Computed values

According to r²SCANh, KSbO₃ [R3̄] has a heat of formation of -1.77 eV atom⁻¹.

At the r²SCAN+U level, Sr2Ca2Fe4O11 [C2] shows a heat of formation of -2.28 eV atom⁻¹.

At the DFT (r2SCAN) level, Ni8Sn [I4/mmm] shows a heat of formation of -0.01 eV atom⁻¹.

At the DFT (r2SCAN) level, V₂LiF₆ [R3] shows a heat of formation of -3.19 eV atom⁻¹.

According to DFT (r2SCAN), CsAsTeO₆ [P312] has a heat of formation of -1.40 eV atom⁻¹.

At the DFT (r2SCAN) level, Gd₂LiN₂ [P4/nmm] shows a heat of formation of -1.40 eV atom⁻¹.

At the DFT (PBE) level, AlTaO4 [P2/c] shows a heat of formation of -2.90 eV atom⁻¹.

At the DFT (r2SCAN) level, Sc₂MnLuNaF₁₂ [P3] shows a heat of formation of -3.87 eV atom⁻¹.

At the DFT (r2SCAN) level, Al₈Fe₄Mo [I4/mmm] shows a heat of formation of -0.23 eV atom⁻¹.

According to PBE+U, CaCoF4 [P2/c] has a heat of formation of -3.27 eV atom⁻¹.

At the r²SCAN+rVV10 level, Ag3FeCl6 [R-3] shows a heat of formation of -0.85 eV atom⁻¹.

According to DFT (r2SCAN), Ag₅PO₄Se [P4/nmm] has a heat of formation of -0.97 eV atom⁻¹.

At the DFT (r2SCAN) level, Hg₄F₉ [P4̄2m] shows a heat of formation of -1.43 eV atom⁻¹.

According to DFT (r2SCAN), Fe₄MgKAs₄ [P4/mmm] has a heat of formation of -0.23 eV atom⁻¹.

According to DFT (r2SCAN), CsLa2Cl5 [I4/mcm] has a heat of formation of -2.40 eV atom⁻¹.

According to DFT (r2SCAN), Hf2Ir5Pd [P4/mmm] has a heat of formation of -0.82 eV atom⁻¹.

At the DFT (r2SCAN) level, Pt₃Y₂Si [P6/mmm] shows a heat of formation of -1.22 eV atom⁻¹.

At the DFT (PBE) level, AlCuS₂ [Pnma] shows a heat of formation of -0.76 eV atom⁻¹.

According to DFT (PBE), AuCu3-type Ir₃U has a heat of formation of -0.63 eV atom⁻¹.

At the DFT (r2SCAN) level, Fe₂Ba₂O₅ [Amm2] shows a heat of formation of -2.23 eV atom⁻¹.

At the DFT (r2SCAN) level, VCrF₅ [C2/c] shows a heat of formation of -3.03 eV atom⁻¹.

At the r²SCAN+rVV10 level, SrNaBr₃ [R3̄] shows a heat of formation of -2.13 eV atom⁻¹.

According to r²SCAN+U, KNiFeF6 [Pmmm] has a heat of formation of -2.63 eV atom⁻¹.

At the DFT (r2SCAN) level, Na5Sc3Mo2Te10 [C2/m] shows a heat of formation of -1.04 eV atom⁻¹.

At the DFT (r2SCAN) level, CrPS₃ [P31m] shows a heat of formation of -0.58 eV atom⁻¹.

At the r²SCAN+rVV10 level, rhombohedral FeF₃ shows a heat of formation of -2.64 eV atom⁻¹. In the lab, FeF3 (R-3c) shows a formation enthalpy of -1042 kJ/mol (trigonal).

At the hybrid DFT (HSE06) level, Fe₂O₃ [Cmc2₁] shows a heat of formation of -1.69 eV atom⁻¹. Measurements on Fe2O3 (R-3c) find a formation enthalpy of -823.5 kJ/mol, or -1.707 eV/atom (298 K, Kubaschewski thermochemical tables).

According to DFT (r2SCAN), ZnCN₂ [I4̄2d] has a heat of formation of -0.15 eV atom⁻¹.

According to DFT (r2SCAN), Na2WTcO6 [P21/m] has a heat of formation of -2.12 eV atom⁻¹.

According to DFT (r2SCAN), KCu2Te2 [I4/mmm] has a heat of formation of -0.50 eV atom⁻¹.

At the DFT (r2SCAN) level, Al₄CoY [Pmma] shows a heat of formation of -0.51 eV atom⁻¹.

At the r²SCAN+U+rVV10 level, AgFeBr4 [P-42c] shows a heat of formation of -0.55 eV atom⁻¹.